Simulation summary

formula  symmetry  measured  method  remark  result
Fe2Co3Ga  P-3m1  -  r²SCAN  -  root mean square Fermi velocity 8.06 10⁵ m/s; a-axis plasma frequency 5.62 eV; ω_p (E ∥ b) 5.62 eV; c-axis plasma energy ħω_p 4.85 eV
LaIr3Ge2  P6/mmm, #191  -  r²SCAN+rVV10  -  volume per atom 18 Å3/atom
HgC3NH10I3  P21/c, #14  -  HSE06  -  computed band gap 3.1 eV
WAl5  P6322  -  r²SCAN  -  total magnetic moment per atom 0.0 μB/atom
LaAuSb2  P4/nmm, #129  band gap = 0 eV (a metal, no gap)  HSE06  -  computed band gap 0.0 eV
MnAu3(IO3)6  P-1  -  r²SCAN, with faces that a learned potential relaxed and DFT didn't  -  E_f (5 nm NP, from slabs relaxed by MLIP, not DFT) -0.256 eV/atom
(100)-oriented BaLa2O4 surface  Fd-3m, #227  -  r²SCAN  may be polar  surface energy σ 1.0 J/m2
LiCu2Si  Fm-3m, #225  -  r²SCAN  -  total magnetic moment per atom 0.0 μB/atom